1. Mn6Fe3Si3O16 (C2, monoclinic): r2SCAN meta-GGA (remark: the magnetic order is undecided) magnetic moment 0.0 μB/atom
2. KClO2 (Cmcm, orthorhombic): HSE06 hybrid DFT theoretical band gap 4.0 eV
3. Li2MgF4 (C2/m): r2SCAN+U magnetic moment 0.0 μB/atom
4. Gd4N2S3 (Pnnm): DFT (PBE) density 6.59 g/cm³, energy above competing phases 25 meV/atom, cohesive energy 5.73 eV/atom
5. Cr2V3I12 (C2/m, monoclinic): r2SCAN+rVV10 density 5.26 g/cm³, energy above competing phases 46 meV/atom, cohesive energy 3.05 eV/atom
6. CsBeVO4 (P63, hexagonal): r2SCAN+rVV10 magnetic moment 0.0 μB/atom
7. chalcopyrite LiGaTe2 (I-42d): DD-r2SCANH with spin-orbit coupling theoretical band gap 2.6 eV [experimental value: band gap 2.31 eV (chalcopyrite)]
8. Fe2NiGa (F-43m, cubic): r2SCAN meta-GGA bulk modulus 178 GPa
9. ordered Mg0.5Zn0.5P2 (P21/c, monoclinic): DD-RSH-CAM with spin-orbit coupling theoretical band gap 1.8 eV
10. RbCuHfS3 (Cmcm, orthorhombic): r2SCAN meta-GGA density 5.23 g/cm³, energy above competing phases -97 meV/atom, cohesive energy 4.79 eV/atom
11. MgHfO3 (R3c, rhombohedral): PBEsol, harmonic lowest optical phonon at Γ (negative if imaginary) by PBEsol 155 cm⁻¹, highest phonon at Γ without the LO shift by PBEsol 749 cm⁻¹, lowest phonon among the waves that double the cell (negative if imaginary) by PBEsol 93 cm⁻¹, most imaginary phonon (negative, or 0 if there is none) by PBEsol 0 cm⁻¹, top of the phonon spectrum by PBEsol 749 cm⁻¹, mean phonon frequency by PBEsol 358 cm⁻¹
12. K2CoAs2 (Amm2): r2SCAN meta-GGA volume 27 Å³/atom
13. Mg2NBr (Pna21, orthorhombic): DFT (PBE) volume 20 Å³/atom
14. Gd2MgSb4 (P-4m2, tetragonal): r2SCAN+rVV10 magnetic moment 0.0 μB/atom
15. BiInS3 (Pnma, orthorhombic): HSE06+D3 volume 23 Å³/atom
16. MgPtGe (Pnma, orthorhombic), non-spin-polarized: r2SCAN meta-GGA bulk modulus 116 GPa
17. Rb3AuSn4 (Pmmn, orthorhombic): DFT (PBE) volume 41 Å³/atom
18. Mn2Au5 (C2/m, monoclinic): r2SCAN meta-GGA magnetic moment 0.0 μB/atom
19. CeGa2 (P6/mmm, hexagonal): DFT (PBE) largest atomic moment 0.69 μB, magnetisation 0.00 T, size of the spin polarisation at Fermi level 0.0 %, lead of parallel spins over the best other order -1 meV per magnetic atom [experimental value: saturation moment per atom 0.4667 μB]
20. Li4Ge7O16 (R-3m): r2SCAN meta-GGA density 4.88 g/cm³, cohesive energy 4.84 eV/atom
21. FeGe3O8 (P2/m): r2SCAN+U theoretical band gap 0.6 eV
22. CePt4Be4 (P42/nmc, tetragonal): r2SCAN meta-GGA density 12.57 g/cm³, energy above competing phases 63 meV/atom, cohesive energy 5.48 eV/atom, states at Fermi level 0.53 per eV per atom
23. Cu2ZnMn3O8 (R-3m): r2SCAN+rVV10 formation energy -1.7 eV/atom
24. Rb2NaTlF6 (Fm-3m, cubic): r2SCAN0 theoretical least direct gap 7.04 eV, density 5.09 g/cm³, energy above competing phases -29 meV/atom